First-principles data

Compound & Space group & Case & Theory & Result & expt. \\
\hline
thiospinel ZnCo$_{2}$S$_{4}$ & - & - & PBEsol & lattice constant a 9.496 Å; density 4.832 g/cc; nearest-neighbor distance averaged over all atoms 2.246 Å; smallest first-neighbour distance of sulfur 2.235 Å; maximum first-shell bond length around sulfur 2.315 Å & - \\
Sc$_{3}$NiSi$_{3}$ & C2/m, No. 12 & ε$_{biax}$ = -3% in the (001) plane & PBEsol & lattice constant a 9.437 Å; b lattice parameter 3.826 Å; c-axis lattice parameter 12.88 Å; density 4.201 g/cc; nearest-neighbor distance averaged over all atoms 2.470 Å; smallest first-neighbour distance of nickel 2.243 Å & - \\
silver tetraiodobismuthate & Imma, No. 74 & - & r2SCAN & lattice constant a 8.686 Å; b lattice parameter 8.820 Å; c-axis lattice parameter 12.62 Å; density 5.666 g/cc; nearest-neighbor distance averaged over all atoms 3.058 Å; smallest first-neighbour distance of iodine 3.008 Å & - \\
Mn2AlB2 MAB phase & Cmmm & - & PBEsol & lattice constant a 2.872 Å; b lattice parameter 11.00 Å; c-axis lattice parameter 2.797 Å; density 5.957 g/cc; nearest-neighbor distance averaged over all atoms 1.992 Å & a = 2.923, b = 11.07, c = 2.899 Å (powder X-ray diffraction, on the paper's own axes) \\
HfSiC$_{2}$ & P3m1, No. 156 & - & PBEsol & lattice constant a 3.299 Å; c-axis lattice parameter 11.08 Å; density 7.337 g/cc; nearest-neighbor distance averaged over all atoms 1.984 Å & - \\
Hg$_{3}$S$_{2}$Te & C2, No. 5 & - & PBE+D3(BJ) & lattice constant a 7.669 Å; b lattice parameter 4.216 Å; c-axis lattice parameter 9.686 Å; density 8.421 g/cc; nearest-neighbor distance averaged over all atoms 2.466 Å; angle β between the conventional lattice vectors a and c 92.14 ° & - \\
DyTbMn$_{8}$C$_{2}$ & P6/mmm, No. 191 & - & PBE & lattice constant a 5.152 Å; c-axis lattice parameter 6.794 Å & - \\
marcasite-type osmium diphosphide & - & -2% strain applied along the [100] axis & PBEsol & lattice constant a 4.992 Å; b lattice parameter 5.916 Å; c-axis lattice parameter 2.933 Å; density 9.669 g/cc; nearest-neighbor distance averaged over all atoms 2.260 Å; smallest first-neighbour distance of osmium 2.336 Å & OsP2 (Pnnm): a = 5.101, b = 5.902, c = 2.918 Å (diffraction, on the paper's own axes); unstrained OsP2 (Pnnm): density = 9.541 g/cm³ (x-ray) \\
Pt$_{3}$PdSi$_{2}$ & Amm2, No. 38 & - & PBEsol & lattice constant a 7.167 Å; b lattice parameter 11.15 Å; c-axis lattice parameter 6.431 Å; density 14.49 g/cc; nearest-neighbor distance averaged over all atoms 2.431 Å; smallest first-neighbour distance of palladium 2.530 Å & - \\
Ta$_{5}$MoC$_{3}$N$_{3}$ & P3m1, No. 156 & - & PBEsol & lattice constant a 2.981 Å; c-axis lattice parameter 16.40 Å; density 14.19 g/cc; nearest-neighbor distance averaged over all atoms 2.183 Å; smallest first-neighbour distance of tantalum 2.173 Å; maximum first-shell bond length around tantalum 2.240 Å & - \\
MoRe & Cmm2, No. 35 & - & PBE & lattice constant a 3.136 Å; b lattice parameter 4.425 Å; c-axis lattice parameter 13.32 Å; density 15.21 g/cc; nearest-neighbor distance averaged over all atoms 2.708 Å; smallest first-neighbour distance of molybdenum 2.712 Å & - \\
berlinite-type boron orthophosphate & - & ε$_{biax}$ = +1% in the (0001) plane & PBEsol & lattice constant a 4.538 Å; c-axis lattice parameter 9.934 Å; density 2.974 g/cc; nearest-neighbor distance averaged over all atoms 1.478 Å; smallest first-neighbour distance of boron 1.466 Å; maximum first-shell bond length around boron 1.468 Å & unstrained BPO4 (P3121): a = 4.46, c = 9.9 Å (diffraction); unstrained BPO4 (quartz type, P3121): density = 3.069 g/cm³ (X-ray density) \\
Na$_{3}$BN$_{2}$ & P2$_{1}$/c, No. 14 & ε$_{biax}$ = +1.6% in the (100) plane & r2SCAN & lattice constant a 5.620 Å; b lattice parameter 8.011 Å; c-axis lattice parameter 7.937 Å; density 2.160 g/cc; nearest-neighbor distance averaged over all atoms 1.895 Å; smallest first-neighbour distance of nitrogen 1.349 Å & Na3BN2 (P21/c): a = 5.724, b = 7.944, c = 7.893 Å (X-ray powder diffraction, on the paper's own axes); unstrained Na3BN2 (monoclinic, P21/c): density = 2.15 g/cm³ (X-ray density from lattice parameters) \\
SrBaHf2O6 & P4/mmm & - & PBE & lattice constant a 4.170 Å; c-axis lattice parameter 8.339 Å; density 7.764 g/cc; nearest-neighbor distance averaged over all atoms 2.248 Å; smallest first-neighbour distance of barium 2.948 Å; maximum first-shell bond length around barium 2.989 Å & - \\
In3TeSeS & Cm, #8 & pressurized to 4.5 GPa & r2SCAN+D3(BJ) & lattice constant a 19.66 Å; b lattice parameter 3.954 Å; c-axis lattice parameter 9.340 Å; density 5.909 g/cc; nearest-neighbor distance averaged over all atoms 2.588 Å; smallest first-neighbour distance of indium 2.487 Å & - \\
PbSn$_{3}$O$_{4}$ & Cm, No. 8 & at a pressure of 1 GPa & rev-vdW-DF2 & lattice constant a 5.051 Å; b lattice parameter 4.705 Å; c-axis lattice parameter 11.83 Å; density 7.410 g/cc; nearest-neighbor distance averaged over all atoms 2.167 Å; smallest first-neighbour distance of tin 2.119 Å & - \\
In2O3 & Pbca & -3% biaxial strain in the (001) plane & PBE & lattice constant a 5.421 Å; b lattice parameter 5.605 Å; c-axis lattice parameter 16.75 Å; density 7.247 g/cc; nearest-neighbor distance averaged over all atoms 2.126 Å; smallest first-neighbour distance of oxygen 2.113 Å & unstrained In2O3 (bcc, Ia-3): density = 7.18 g/cm³ \\
Nd3Cr2Si7 & R-3m & - & PBE & lattice constant a 5.402 Å; c-axis lattice parameter 25.04 Å & - \\
IrHf$_{2}$NbO$_{8}$ & Cmm2, No. 35 & -2.4% strain applied along the [100] axis & LDA & lattice constant a 6.519 Å; b lattice parameter 6.695 Å; c-axis lattice parameter 6.268 Å; density 9.349 g/cc; nearest-neighbor distance averaged over all atoms 1.987 Å; smallest first-neighbour distance of hafnium 2.016 Å & - \\
ordered ZrSn$_{0.5}$Si$_{0.5}$O$_{4}$ & I-4m2, No. 119 & ε$_{biax}$ = +1% in the (001) plane & PBE & lattice constant a 6.871 Å; c-axis lattice parameter 6.397 Å; density 5.028 g/cc; nearest-neighbor distance averaged over all atoms 1.862 Å; smallest first-neighbour distance of tin 1.939 Å; maximum first-shell bond length around tin 1.939 Å & - \\
ordered ZnS$_{0.75}$Te$_{0.25}$ & Cm, No. 8 & ε$_{biax}$ = -2% in the (001) plane & r2SCAN & lattice constant a 14.31 Å; b lattice parameter 3.866 Å; c-axis lattice parameter 6.850 Å; density 4.755 g/cc; nearest-neighbor distance averaged over all atoms 2.357 Å; smallest first-neighbour distance of zinc 2.308 Å & - \\
ordered In$_{1.5}$Ga$_{0.5}$O$_{3}$ & R3, No. 146 & - & PBE & lattice constant a 5.448 Å; c-axis lattice parameter 14.43 Å; density 6.849 g/cc; nearest-neighbor distance averaged over all atoms 2.074 Å & - \\
SnHgTiTe$_{4}$ & R3m, No. 160 & - & rVV10 & lattice constant a 4.200 Å; c-axis lattice parameter 42.76 Å; density 6.694 g/cc; nearest-neighbor distance averaged over all atoms 2.903 Å & - \\
Ni$_{4}$ZnO$_{5}$ & Immm, No. 71 & ε$_{biax}$ = +2% in the (001) plane & PBE & lattice constant a 3.069 Å; b lattice parameter 4.324 Å; c-axis lattice parameter 14.71 Å; density 6.468 g/cc; nearest-neighbor distance averaged over all atoms 2.106 Å; smallest first-neighbour distance of nickel 2.095 Å & - \\
AlBN2 & P3m1 & -1.6% biaxial strain in the (0001) plane & PBEsol & lattice constant a 2.806 Å; c-axis lattice parameter 4.696 Å; density 3.414 g/cc; nearest-neighbor distance averaged over all atoms 1.632 Å; smallest first-neighbour distance of aluminum 1.788 Å; maximum first-shell bond length around aluminum 1.890 Å & - \\
ordered Zr$_{0.5}$Ti$_{0.5}$Se$_{2}$ & I-4m2, No. 119 & - & LDA & lattice constant a 5.143 Å; c-axis lattice parameter 10.32 Å; density 5.533 g/cc; nearest-neighbor distance averaged over all atoms 2.542 Å; smallest first-neighbour distance of zirconium 2.573 Å; maximum first-shell bond length around zirconium 2.632 Å & - \\
SnReS$_{2}$Se$_{2}$ & P3m1, No. 156 & -1% strain applied along the [11-20] axis & PBE+D3(BJ) & lattice constant a 3.497 Å; c-axis lattice parameter 11.93 Å; density 6.988 g/cc; nearest-neighbor distance averaged over all atoms 2.525 Å; smallest first-neighbour distance of tin 2.552 Å; maximum first-shell bond length around tin 2.729 Å & - \\
ordered Ge$_{0.5}$Si$_{0.5}$O$_{2}$ & Cmmm, No. 65 & ε$_{biax}$ = -2% in the (001) plane & PBEsol & lattice constant a 5.962 Å; b lattice parameter 6.018 Å; c-axis lattice parameter 2.830 Å; density 5.387 g/cc; nearest-neighbor distance averaged over all atoms 1.796 Å; smallest first-neighbour distance of oxygen 1.764 Å & - \\
HfTaN$_{2}$ & P-6m2, No. 187 & +0.5% strain applied along the [0001] axis & PBEsol & lattice constant a 3.013 Å; c-axis lattice parameter 5.535 Å; density 14.78 g/cc; nearest-neighbor distance averaged over all atoms 2.209 Å; smallest first-neighbour distance of nitrogen 2.195 Å; maximum first-shell bond length around nitrogen 2.252 Å & - \\
FeNbAs$_{2}$Cl$_{2}$ & P-6m2, No. 187 & ε$_{biax}$ = +1% in the (0001) plane & PBE+D3(BJ) & lattice constant a 3.118 Å; c-axis lattice parameter 12.82 Å; density 5.683 g/cc; nearest-neighbor distance averaged over all atoms 2.464 Å; smallest first-neighbour distance of arsenic 2.403 Å; maximum first-shell bond length around arsenic 2.403 Å & - \\
Eu$_{4}$Rh$_{7}$As$_{6}$ & Im-3m, No. 229 & - & PBE+U & lattice constant a 8.592 Å & - \\
ZnCdPbO$_{3}$ & P4mm, No. 99 & - & r2SCAN+rVV10 & lattice constant a 4.047 Å; c-axis lattice parameter 11.56 Å; density 7.594 g/cc; nearest-neighbor distance averaged over all atoms 2.153 Å; smallest first-neighbour distance of oxygen 2.047 Å; maximum first-shell bond length around oxygen 2.353 Å & - \\